{"compound": "Pd3 Pt2", "space_group": "C2/m", "method": "DFT-PBEsol", "volumetric mass density [g/cm^3]": 16.05, "avg. NN distance rNN [Å]": 2.737, "lattice parameter a [Å]": 8.667, "unit-cell parameter b [Å]": 3.887, "unit-cell edge length c [Å]": 6.134, "∠(a, c) of the conventional cell [°]": 134.7}
{"compound": "Co2 Pd1", "system": "film, in (001) orientation,, ~12 Å thick ({110} of the parent cubic lattice), outermost Co replaced by Fe", "method": "DFT-PBEsol", "electronic density of states near the Fermi level (within about 0.2 eV) [states/eV per atom]": 1.241, "spin polarisation in the vicinity of the Fermi level [%]": -77.23, "largest local magnetic moment (spin contribution) [Bohr magnetons]": 3.005}
{"compound": "As1 Br1 Ta1", "system": "free-standing 2D crystal", "method": "DFT-PBEsol", "remark": "doubtful", "electronic density of states near the Fermi level (within about 0.4 eV) [states/eV per atom]": 0.688}
{"compound": "(100)-oriented Cd3 S1 Se2 surface", "space_group": "Imm2", "system": "film thickness 6.5 Å", "method": "MACE-MPA-0 (machine-learned potential)", "surface energy γ [J m-2]": 0.31}
{"compound": "CdZnCl2Br2", "space_group": "Cm", "method": "PET-OMAD-S+D3(BJ) (machine-learned potential)", "G_VRH [GPa]": 12.95, "Hill Young's modulus EH [GPa]": 33.52, "νH": 0.294}
{"compound": "Pb1 Se1", "space_group": "Cmcm", "system": "free-standing 2D crystal, 2-layer-thick film", "method": "rev-vdW-DF2", "electron affinity χ [eV]": 3.56, "measured": "Pb1 Se1 (Fm-3m): electron affinity = 4.2 eV"}
{"compound": "Co1 Si1 V1", "space_group": "F-43m", "method": "DFT-PBEsol", "enthalpy of formation [eV atom⁻¹]": -0.61}
{"compound": "Ga2 Se1 Te1", "space_group": "P3m1", "system": "free-standing 2D crystal, 2-layer-thick film", "method": "PBE+D3(BJ)", "avg. NN distance rNN [Å]": 2.514, "out-of-plane distance between the outermost atoms [Å]": 12.86, "mean spacing of neighbouring layers [Å]": 7.844}
{"compound": "(010)-oriented Al2 As3 In2 P1 surface", "space_group": "Cm", "system": "film thickness 10.2 Å", "method": "PBEsol+D3", "E_vac − E_VBM [eV]": 5.08}
{"compound": "In2PO5", "space_group": "P-1", "system": "N substituting for O (site 1 of 5), 1 in 20", "method": "MACE-MPA-0 (machine-learned potential)", "ΔE_sub [eV]": 3.82}
{"compound": "(100)-oriented rutile GeO2 surface", "system": "film thickness 8.9 Å", "method": "DFT-PBE", "theoretical VBM–CBM gap [eV]": 1.92, "measured": "bulk GeO2 (rutile, P42/mnm): band gap = 4.68 eV (10 K, optical absorption)"}
{"compound": "Bi1 Sb1 Te3", "space_group": "P2/m", "system": "free-standing 2D crystal, 2-layer-thick film", "method": "HSE06@PBE", "E_vac − E_VBM [eV]": 4.84}
{"compound": "Hf1 Se8 Sn3", "space_group": "P-3m1", "system": "free-standing 2D crystal, 1 layer thick", "method": "optB88-vdW", "theoretical min. direct gap [eV]": 0.272}
{"compound": "Al4 Ba1 Ge1 Si3 Zr1", "space_group": "Pm", "method": "DFT-PBE", "average distance from Ge to its 4 nearest neighbors [Å]": 2.599, "average distance from Si to its 4 nearest neighbors [Å]": 2.536}
{"compound": "(100)-oriented Ag1 Li2 Sb1 surface", "space_group": "Cmcm", "system": "film thickness 12.1 Å", "method": "SCAN", "remark": "doubtful: it includes the strain energy of another functional's geometry", "surface energy γ [J m-2]": 0.42}
{"compound": "TaSnS2Se2", "space_group": "Pm", "method": "rev-vdW-DF2", "remark": "without LO-TO splitting", "highest phonon wavenumber at q = 0 (without LO–TO splitting) [cm⁻¹]": 344}